r²SCAN+rVV10 predicts that SnIr$_{2}$S$_{3}$ (space group P2$_{1}$) has a modulus of rigidity of 89 GPa and a Young's modulus of 227 GPa.

DFT-HSE06 predicts that LiBO$_{2}$ (space group Cmc2$_{1}$) has a calculated direct band gap of 6.99 eV, a density ρ of 2.14 g cm⁻³ and a decomposition energy ΔE$_{d}$ (compound minus competing phases) of 17 meV/atom. Experimentally, LiBO2 (P21/c) has an optical gap of 7.56 eV (vacuum-UV transmission cutoff). Experimentally, LiBO2 (phase not stated) has a density of 2.18 g/cm³ (298 K, monoclinic).

DFT-r2SCAN predicts that CsHfTaO$_{5}$ (space group C2/m) has a cell volume per atom of 16.7 Å³ per atom.

DFT-r2SCAN gives CaMgNiH4 (space group P213) a cell volume per atom of 10.7 Å³ per atom.